Simulation summary

We ran r²SCAN on magnesium mercury zinc sulfide (Mg2HgZn2S5) (space group I-4m2) (at p = 1.5 GPa) and found that its cell volume per atom is 21.5 Å³ per atom.
We ran DFT-LDA on Si3Ge2Sn (space group I-4m2) (+1.2% strain applied along the [001] axis) and found that its cell volume per atom is 22.6 Å³ per atom.
When TlTeS (space group Cmcm) (at p = 4.5 GPa) is calculated with r²SCAN (remark: doubtful), the density of states N(E) averaged over approximately E_F ± 0.2 eV is 0.357 states/eV per atom.
We ran vdW-DF2 on intermetallic ReNi8 (space group I4/mmm) and found that its density of states N(E) averaged over approximately E_F ± 0.2 eV is 1.421 states/eV per atom.
We ran GGA-PBEsol on Mg2CdHgTe4 (space group P3m1) and found that its harmonic mean of the directional hole effective masses is 0.168 m_e, its Hill-averaged shear modulus G_H is 12.29 GPa, its Young's modulus E in the Hill approximation is 33.34 GPa, its second-order elastic constant C11 is 56.74 GPa and its second-order elastic constant C12 is 32.72 GPa.
When L12 Fe3Ga (space group Pm-3m) (+1% (001) biaxial strain) is calculated with HSE, the calculated band-gap energy is 0.00 eV.
When YGe2TaO8 (space group I-4m2) is calculated with DD-RSH-CAM, the calculated lowest direct bandgap is 7.044 eV.
We ran DD-r²SCANH on indium gallium aluminum phosphide (InGa2AlP4) (space group P-42m) and found that its calculated lowest direct bandgap is 2.276 eV.
When WCuSe2 (space group P63mc) is calculated with HSE, the density of states N(E) averaged over approximately E_F ± 0.2 eV is 0.286 states/eV per atom.
We ran DFT-LDA on InGaSb2Se2Te4 (space group Pm) and found that its density of states N(E) averaged over approximately E_F ± 0.4 eV is 0.287 states/eV per atom.
We ran r²SCAN on copper zinc lead selenide (Cu2ZnPbSe4) (space group I-42m) and found that its theoretical density is 6.210 g cm⁻³, its mean nearest-neighbour (NN) spacing is 2.456 Å, its a-axis lattice constant is 5.787 Å, its lattice constant c is 11.43 Å and its ⟨d⟩ from the Pb site to its 4 NNs is 2.731 Å.
When intermetallic Mg8Cu2AlZn (space group P422) (-1% strain applied along the [001] axis) is calculated with r²SCAN (remark: without LO-TO splitting), the highest phonon wavenumber at q = 0 (without LO–TO splitting) is 309 1/cm.
When strontium aluminum tantalum oxide (Sr2AlTaO6) (space group I4/m) (at the lattice parameters of Sr2AlBiO6) is calculated with GGA-PBEsol, the mean nearest-neighbour (NN) spacing is 2.121 Å and the ⟨d⟩ from the Ta site to its 6 NNs is 2.006 Å.
When BaTiO3 (space group R-3) is calculated with r²SCAN+SOC, the cell volume per atom is 14.4 Å³ per atom. In the lab, BaTiO3 (R3m) shows a volume of 12.84 Å³/atom (diffraction).
When rubidium gold hydride (Rb2AuH5) (space group I4mm) is calculated with GGA-PBEsol (remark: without LO-TO splitting), the highest phonon wavenumber at q = 0 (without LO–TO splitting) is 2035 1/cm.
When intermetallic HfMoV4 (space group F-43m) is calculated with r²SCAN, the theoretical density is 8.788 g cm⁻³, the mean nearest-neighbour (NN) spacing is 2.658 Å, the a-axis lattice constant is 7.123 Å and the ⟨d⟩ from the Mo site to its 16 NNs is 2.987 Å.
We ran SevenNet-l3i5 (machine-learned potential) on Ti3HfCN3 (space group P4/mmm) and found that its min. optical phonon freq. at Γ (imag. as negative) is 142.5 1/cm.
When K2HgBr3Cl (space group Cm) is calculated with HSE, the calculated band-gap energy is 3.16 eV.
We ran r²SCAN+D3(BJ) on CaThI2Br4 (space group C2) and found that its electron effective mass is 1.47 m_e.
When intermetallic Nb3Au (space group Pm-3n) is calculated with r²SCAN (remark: without LO-TO splitting), the highest phonon wavenumber at q = 0 (without LO–TO splitting) is 215 1/cm.
When calcium yttrium scandium telluride (Ca4YScTe6) (space group C2/m) is calculated with r²SCAN, the density of states N(E) averaged over approximately E_F ± 0.4 eV is 0.444 states/eV per atom.
When B-Ta2O5 (space group C2/c) (-1.5% (001) biaxial strain) is calculated with HSE, the calculated band-gap energy is 4.81 eV. Measurements on unstrained Ta2O5 (phase not stated) find a band gap of 4.0 eV.
We ran r²SCAN+rVV10 on W2Mo2Si7Ge (space group I4mm) (remark: doubtful: it includes the strain energy of another functional's geometry) and found that its formation energy referenced to the P4/mmm phases of WMoGe4 and WMoSi4 is 9.949 meV atom⁻¹.
When intermetallic Mn3Ga (space group Fm-3m) is calculated with DFT-LDA, the enthalpy of formation is -0.02 eV atom⁻¹.